When the rubidium nickel oxide Rb4NiO3 (No. 146) is calculated with r²SCAN, the formation energy per atom is -1.14 eV/atom.

We ran r²SCAN on RuMgLaSrO6 (No. 11) and found that its ρ is 6.08 g/cm³, its ΔE vs. competing phases is -24 meV/atom and its atomization energy per atom is 5.77 eV/atom.

We ran r²SCAN+rVV10 on Ac3SbSe2 (No. 194) (element: F) and found that its avg. E_bind of interstitial F is 5.89 eV/atom, its relative volume change on filling with fluorine is 2.3 %, its energy above competing phases after full F insertion is 41 meV/atom, its average binding energy Eb of the fluorine filling the structure is 5.89 eV and its unsigned volume change on fluorine uptake, per atom taken up is 4.7 Å3.

We ran r²SCAN on the lutetium hafnium tantalum oxide LuHf2TaO8 (No. 1) and found that its atomic volume is 11.2 Å³/atom.

We ran r²SCAN+rVV10 on Te3S9 (No. 146) and found that its ρ is 3.29 g/cm³, its ΔE vs. competing phases is 69 meV/atom and its atomization energy per atom is 2.86 eV/atom.

When Ac2Ba2RaSb2Se2S (No. 160) is calculated with r²SCAN+rVV10, the calculated energy gap is 0.37 eV.

Experiment gives MnO(OH)2 (amorphous) a density of 2.58 g/cm³. When manganese(IV) oxyhydroxide (No. 9) is calculated with r²SCAN+U, the ρ is 4.00 g/cm³ and the ΔE vs. competing phases is 78 meV/atom.

As measured, VCl2 (hexagonal, P-3m1) has a density of 3.09 g/cm³. We ran r²SCAN+U+rVV10 on vanadium(II) chloride (No. 163) and found that its ρ is 3.17 g/cm³ and its ΔE vs. competing phases is 46 meV/atom.

Measurements on AlF3 (hexagonal, R-3c) find a formation enthalpy of -1504.1 kJ/mol (298 K). When aluminum fluoride (No. 227) is calculated with GGA-PBE, the formation energy per atom is -3.52 eV/atom.

We ran r²SCAN+rVV10 on Pb3C2O6F2 (No. 5) and found that its ρ is 7.00 g/cm³, its ΔE vs. competing phases is 31 meV/atom and its atomization energy per atom is 5.10 eV/atom.

When sodium manganate (No. 227) is calculated with r²SCAN, the ρ is 3.21 g/cm³, the ΔE vs. competing phases is 29 meV/atom, the atomization energy per atom is 4.10 eV/atom and the DOS(EF) is 0.22 per eV per atom.

When the titanium osmium arsenide Ti6OsAs2 (No. 189) is calculated with r²SCAN, the net magnetization is 0.19 μB per atom.

When CsCuTe4 (P212121) is calculated with HSE, the calculated minimum direct band gap is 1.05 eV.

When CoFeAs2O8 (No. 81) is calculated with r²SCAN+U, the atomic volume is 17.2 Å³/atom.

We ran r²SCAN+U on Cs3Ni2AsO2(AsO4)2 (P1) and found that its maximum local magnetic moment is 1.71 μ_B, its saturation magnetization is 0.00 T and its energy change from FM to the most stable non-FM ordering is -5 meV per magnetic atom.

We ran HSE on CrB2O4F2 (Cm) and found that its calculated minimum direct band gap is 3.14 eV.

When Ti2CrB6 (P6/mmm) is calculated with r²SCAN, the shear modulus is 244.3 GPa and the elastic modulus (E) is 553 GPa.

We ran r²SCAN+U+rVV10 on the yttrium actinium nickel oxide YAcNi2O5 (No. 123) and found that its maximum local magnetic moment is 1.53 μ_B, its saturation magnetization is 0.00 T and its energy change from FM to the most stable non-FM ordering is -151 meV per magnetic atom.

We ran GGA-PBE on ordered K0.5Li0.5N (No. 131) and found that its ρ is 1.83 g/cm³, its ΔE vs. competing phases is 216 meV/atom, its atomization energy per atom is 3.24 eV/atom and its DOS(EF) is 0.50 per eV per atom.

Measurements on CuCl (F-43m) find a formation enthalpy of -137.2 kJ/mol. We ran r²SCAN on copper(I) chloride (No. 88) and found that its formation energy per atom is -0.54 eV/atom.

Experimentally, FeCl3 (BiI3 type, R-3) has a formation enthalpy of -95.46 kcal/mol, or -1.035 eV/atom (298 K). We ran r²SCAN+U on ferric chloride (No. 12) and found that its formation energy per atom is -0.97 eV/atom.

We ran DD-r²SCANH with spin-orbit coupling on the zinc zirconium tantalum oxide ZnZrTa2O8 (No. 3) and found that its calculated energy gap is 6.02 eV.

When the Ca-Ir-Ga compound CaIr4Ga2 (No. 136) is calculated with r²SCAN, the formation energy per atom is -0.44 eV/atom.

When Li3NdSb2 (P-3m1) is calculated with GGA-PBE (remark: 4f levels left out), the calculated energy gap is 0.00 eV.

We ran r²SCAN+rVV10 on the rubidium silver indium bromide Rb2AgInBr6 (No. 87) and found that its formation energy per atom is -1.32 eV/atom.

We ran r²SCAN+rVV10 on TlTe (R3m) and found that its exfoliation energy (E_exf) is 16.8 meV Å⁻².

We ran r²SCAN on the lithium silver oxide LiAgO2 (No. 44) and found that its formation energy per atom is -0.82 eV/atom.

When the magnesium manganese oxide MgMn19O20 (No. 6) is calculated with r²SCAN+U, the formation energy per atom is -2.01 eV/atom.

When the hafnium platinum phosphide HfPt5P (No. 123) is calculated with r²SCAN, the atomic volume is 15.8 Å³/atom.

We ran r²SCAN on 2H-copper aluminum oxide and found that its formation energy per atom is -2.29 eV/atom.

Experimentally, Mn6CaSiO12 (I41/acd) has a volume of 10.52 Å³/atom (diffraction). When neltnerite (Mn6CaSiO12) is calculated with r²SCAN+U, the atomic volume is 10.7 Å³/atom.

When Zr5Sn3B (P63/mcm) is calculated with r²SCAN, the ρ is 7.40 g/cm³, the atomization energy per atom is 5.68 eV/atom and the DOS(EF) is 0.541 per eV per atom.